Simulation summary

HSE06 gives Ga6AlN2As5 (space group Cm) (uniaxial strain ε = -3.6% along [010]) a calculated smallest direct gap of 0.561 eV, an energy relative to the unstrained cell of 11.40 meV/atom and a uniaxial stress, positive in tension of -5.399 GPa.

SG4 predicts that Sc2GeO5 (space group C2/c) (uniaxial strain ε = +1% along [010]) has a volume of 12.7 Å³/atom. Experiment gives unstrained Sc2GeO5 (C2/c) a volume of 12.69 Å³/atom (diffraction).

HSE06+BSE gives Y3GaO6 (space group Cmc2_1) (5 GPa) a reflectance at 589 nm of 11.91 % and a refractive index at 589 nm of 2.054.

LDA gives LiZrPdAl (space group P-43m) (remark: doubtful: it includes the strain energy of another functional's geometry) a formation energy of -0.53 eV/atom.

r2SCAN predicts that Sn2MnTe2F2 (space group P-4m2) has a hole mass (harmonic mean over directions) of 0.479 m_e and a largest spin moment on one atom of 4.385 μB.

PBEsol predicts that ZnIn2PbAs4 (space group I-42m) has a bulk modulus of 55 GPa.

r2SCAN predicts that Co2Pt2Ni3 (space group C2/m) (uniaxial strain ε = +0.8% along [010]) has a volume of 12.2 Å³/atom.

LDA predicts that manganese(III) bromide (space group R-3) (spin polarization neglected) has a volume of 22.4 Å³/atom.